{"formula": "AlNbTiC", "sg": "P-6m2", "case": "P-6m2 ordering, 33% unlike pairs", "xc": "SCAN", "computed band gap [eV]": 0.00}
{"formula": "ordered Mg0.5Zn0.5Se", "sg": "P3m1", "case": "ε_biax = +1.6% in the (0001) plane", "xc": "HSE06@PBE", "computed band gap [eV]": 2.49}
{"formula": "h-BN", "sg": "P63/mmc", "case": "+2% biaxial strain in the (0001) plane, other dimensions held", "xc": "GW (G₀W₀@PBE)", "computed band gap [eV]": 4.83, "lab value": "unstrained BN (hexagonal, P63/mmc): band gap 6.4 eV (approximate)"}
{"formula": "Li2FCl", "sg": "P4/mmm", "xc": "HSE", "computed band gap [eV]": 8.07}
{"formula": "Nb8C3N5", "sg": "Amm2", "case": "+1.5% axial strain in the [010] direction", "xc": "GGA-PBEsol", "computed band gap [eV]": 0.00}
{"formula": "ordered Mo0.75W0.25S2", "sg": "Imm2", "case": "+1.5% axial strain in the [001] direction", "xc": "GFN1-xTB (tight binding)", "computed band gap [eV]": 1.39}
{"formula": "BaMgHfTiO6", "sg": "F-43m", "xc": "GGA-PBEsol", "computed band gap [eV]": 1.54}
{"formula": "ordered CdTe0.5Se0.5", "sg": "P-4m2", "case": "ε_biax = -3.6% in the (110) plane", "xc": "GGA-PBEsol", "computed band gap [eV]": 0.34}
{"formula": "Zn2Ag2LaNa", "sg": "Cm", "case": "+1.6% axial strain in the [010] direction", "xc": "GGA-PBE", "computed band gap [eV]": 0.00}
{"formula": "CoPd", "sg": "Pm-3m", "case": "on the lattice of CoFe", "xc": "GGA-PBEsol", "computed band gap [eV]": 0.00, "lab value": "unstrained Pd0.5Co0.5 (alloy): band gap 0 eV (metallic, no gap)"}
{"formula": "silver orthophosphate", "sg": "C2/c", "case": "ε_biax = +2% in the (010) plane", "xc": "GGA-PBE", "computed band gap [eV]": 0.47}
{"formula": "Chevrel-type Mo6LuS8", "xc": "vdW-DF2", "computed band gap [eV]": 0.00, "lab value": "band gap 0 eV (PbMo6S8 type, a metal, no gap)"}
{"formula": "BiNiRhLi", "sg": "F-43m", "xc": "GGA-PBEsol", "computed band gap [eV]": 0.00}
{"formula": "ordered Ga0.5Al0.5N", "sg": "Cm", "xc": "GGA-PBEsol", "computed band gap [eV]": 2.66}
{"formula": "Co2ThH2", "sg": "P6/mmm", "xc": "MS2", "computed band gap [eV]": 0.00}
{"formula": "SrK4Se2F2", "sg": "P4/mmm", "xc": "r2SCAN+D3(BJ)", "computed band gap [eV]": 1.58}
{"formula": "CsKHCl", "sg": "P4mm", "case": "+2.4% uniaxial strain along [001], other dimensions held", "xc": "r²SCAN", "computed band gap [eV]": 3.35}
{"formula": "Mg2ScTaO6", "sg": "P4/mmm", "xc": "HSE03", "computed band gap [eV]": 2.19}
{"formula": "Sn3HfS3Se5", "sg": "Pm", "case": "ε_biax = -1.5% in the (001) plane", "xc": "vdW-DF-cx", "computed band gap [eV]": 0.00}
{"formula": "ordered In0.25Al0.75N", "sg": "P3m1", "case": "ε_biax = -1% in the (0001) plane", "xc": "HSE06@PBE", "computed band gap [eV]": 2.51}
{"formula": "CdB4Si", "sg": "Pmmm", "xc": "r²SCAN", "computed band gap [eV]": 0.00}
{"formula": "PtP2SnSe6", "sg": "C2", "case": "+0.5% axial strain in the [001] direction", "xc": "HSE06@PBE", "computed band gap [eV]": 1.10}
{"formula": "ordered Mg0.5Cd0.5Se", "sg": "Fdd2", "xc": "HSE06@PBE", "computed band gap [eV]": 2.45}
{"formula": "ordered Ge0.375Si0.625", "sg": "Cm", "case": "-1.5% axial strain in the [100] direction", "xc": "PBE0@PBE", "computed band gap [eV]": 1.52}
{"formula": "Ga4ZnMgO8", "sg": "F-43m", "case": "in the unit cell of MgZnAl4O8", "xc": "r²SCAN", "computed band gap [eV]": 4.23, "lab value": "unstrained Zn0.5Mg0.5Ga2O4 (alloy, spinel, Fd-3m): optical gap 4.75 eV (single crystal, optical absorption)"}
{"formula": "nickel(II) oxide", "sg": "P4/nmm", "xc": "r2SCAN+SOC", "computed band gap [eV]": 0.00, "lab value": "NiO (rock salt, Fm-3m): band gap 4.1 eV (ceramic, diffuse reflectance spectroscopy)"}
{"formula": "PbSc3C", "sg": "Pm-3m", "case": "ε_biax = +1.5% in the (001) plane", "xc": "r²SCAN", "computed band gap [eV]": 0.00}
{"formula": "Sn6Ge2SSe5Te2", "sg": "Pm", "xc": "GGA-PBE", "computed band gap [eV]": 0.75}
{"formula": "TiSnPb2S6", "sg": "Pm", "xc": "HSE03", "computed band gap [eV]": 0.00}
{"formula": "Mo3WSeTe7", "sg": "P3m1", "xc": "PBE0@PBE", "computed band gap [eV]": 1.61}
{"formula": "Al2GaInN4", "sg": "P-42m", "case": "shear strain of +4.5% between the [110] and [001] directions", "xc": "r2SCAN+D3(BJ)", "computed band gap [eV]": 2.37}
{"formula": "CdPbS2", "sg": "P3m1", "case": "under 3 GPa", "xc": "PBE0", "computed band gap [eV]": 2.28}